Computed values

According to PBEsol, Mn4P3 (C2/m, #12) (at 3 GPa) (remark: doubtful: the cells may be in different spin or electronic states, so their differences needn't come from the stated change) has a net magnetic moment μ of 0.43 μ_B/atom. According to SevenNet-0 (machine-learned potential), monoclinic copper germanium sulphide (-1% biaxial strain in the (100) plane) has a volume of 18.6 A^3/atom. According to HSE12s, Hf5C4O (R-3m, #166) has a theoretical bandgap energy of 0.00 eV. According to PET-OMAD-S (machine-learned potential), Sr2MgTe3 (P-3m1, #164) has an elastic tensor component C44 of 28.50 GPa, a ν_VRH of 0.257, a polycrystalline longitudinal elastic wave velocity vl of 3.733 km/s, a transverse wave speed cT in a polycrystalline solid of 2.136 km/s and a θD^el of 221.9 K. At the MS-PBEl level, RuF2Cl2 (Cmmm, #65) (remark: not the ground state) shows a largest single-site spin moment (m_max) of 1.525 Bohr magnetons. As measured, NaCrSe2 (R-3m) has an ordered moment of 2.3 μB (for Cr, neutron diffraction). According to OFR2, NaCrSe2 (R-3m, #166) has a largest single-site spin moment (m_max) of 3.032 Bohr magnetons. According to LDA, MnFeNi2 (Pmmm, #47) (+1.5% uniaxial strain along [001]) (remark: not the ground state) has a DOS near EF (about ±0.2 eV) of 1.344 states/eV per atom, an avg. Fermi velocity vF of 2.131 10⁵ m/s, a spin polarization around the Fermi energy of 34.34 % and a largest single-site spin moment (m_max) of 2.318 Bohr magnetons. According to PBEsol, Ta7Mo (R-3m, #166) has a volume of 17.3 A^3/atom. At the vdW-DF-cx level, MnPtSi2 (P2_1, #4) (no spin) (remark: doubtful: it includes the strain energy of another functional's geometry) shows a ΔE vs. FM start of 69.58 meV per Mn atom. At the GW (G₀W₀@PBEsol) level, Te (Pm-3m) (at 6 GPa) shows a DOS near EF (about ±0.2 eV) of 0.520 states/eV per atom and an avg. Fermi velocity vF of 16.33 10⁵ m/s. At the HSE06 level, CoPt5Si3 (I-4m2, #119) shows a volume of 14.6 A^3/atom. According to PBEsol, Hf3TiFe4 (P4/mmm) (remark: without LO-TO splitting) has a highest optical phonon frequency at Γ of 326 1/cm. At the r2SCAN level, Co2Ni3Cu2Al7 (Amm2, #38) (-1% biaxial strain in the (010) plane) shows a first-shell Al bond distance (max.) of 2.947 angstrom and a strain perpendicular to the (010) plane of 0.556 %. According to HSE06, a two-dimensional crystal of Ge2S3Te (-0.8% biaxial strain in its plane) has a DOS near EF (about ±0.2 eV) of 0.175 states/eV per atom. At the GW (G₀W₀@r²SCAN) level, Ca2CdPBi (Cmc2_1, #36) (-1.5% uniaxial strain along [100]) shows a theoretical direct band gap of 0.947 eV. According to HSE06, CsKMnCl4Br2 (I-4m2, #119) has a largest single-site spin moment (m_max) of 3.402 Bohr magnetons. At the r2SCAN level, Ti2RuRhCo2Al2 (P-4m2) shows a density of 7.445 g/cm³, a mean NN distance of 2.571 angstrom, a lattice constant a of 4.207 angstrom, a unit cell dimension c of 5.943 angstrom and a mean distance d_avg of the 8 nearest atoms from the Ru site of 2.572 angstrom. In experiments on unstrained Lu3NbO7 (alloy, Fm-3m), the band gap is 3.8 eV (absorption edge in optical transmission). According to DD-r²SCANH, Lu3NbO7 (Pnma, #62) (on the lattice of La3NbO7) has a theoretical direct band gap of 5.138 eV. At the MACE-MPA-0 (machine-learned potential) level, Cu2GaTiS4 (I-4, #82) shows an E_f of -0.72 eV per atom. According to r2SCAN, Hf6Co4Si3Ge3 (Amm2, #38) has a volume of 15.4 A^3/atom. According to EAM (force field), TaMo7 (P4/mmm, #123) has a Hill shear modulus of 116.8 GPa, an E_VRH of 304.7 GPa, an elastic tensor component C11 of 412.9 GPa, an elastic tensor component C12 of 191.1 GPa, an elastic tensor component C13 of 174.2 GPa and an elastic tensor component C33 of 424.3 GPa. According to HSE06+D3, C7Br5N (Pc, #7) has a theoretical direct band gap of 3.919 eV. According to r2SCAN, SrFe2O6 (P6_3/mcm, #193) (on the lattice of SrRu2O6) has a mean NN distance of 1.979 angstrom and a mean distance d_avg of the 6 nearest atoms from the Fe site of 1.901 angstrom. At the MACE-MPA-0 (machine-learned potential) level, BaSr2CaMg4Co4Sn8 (I4/mmm) shows a minimum optical phonon frequency ω_min at the Γ point (imaginary modes negative) of -70.18 1/cm. At the LDA level, RbBrF (I4/mmm, #139) (on the lattice of RbClF) shows a harmonic average of the effective mass of holes over crystal directions of 1.692 m_e. At the HSE06 level, MgCd4Zn3S8 (P3m1) (+1.6% uniaxial strain along [0001], other dimensions held) shows a theoretical direct band gap of 2.299 eV. According to MACE-MPA-0 (machine-learned potential), W5Te8 (C2/m, #12) has a volume of 24.0 A^3/atom. At the PBEsol level, RhAgP2O8 (C2/m, #12) (+3% biaxial strain in the (001) plane) (remark: doubtful) shows a volume of 12.4 A^3/atom. According to PBEsol, Ta2Nb2MoP5 (P-6m2) (-0.75% uniaxial strain along [11-20]) has a volume of 15.2 A^3/atom. According to PBEsol, SrCaFeN2 (C2/m, #12) (-2.25% uniaxial strain along [100], other dimensions held) (remark: doubtful) has an average electron effective mass of 3.18 m_e. According to MACE-MPA-0 (machine-learned potential), LuScTa2O8 (P2, #3) (+0.75% biaxial strain in the (100) plane) has a volume of 12.4 A^3/atom. At the r2SCAN level, Mn3Cu2Cd3 (Immm, #71) shows a volume of 16.4 A^3/atom.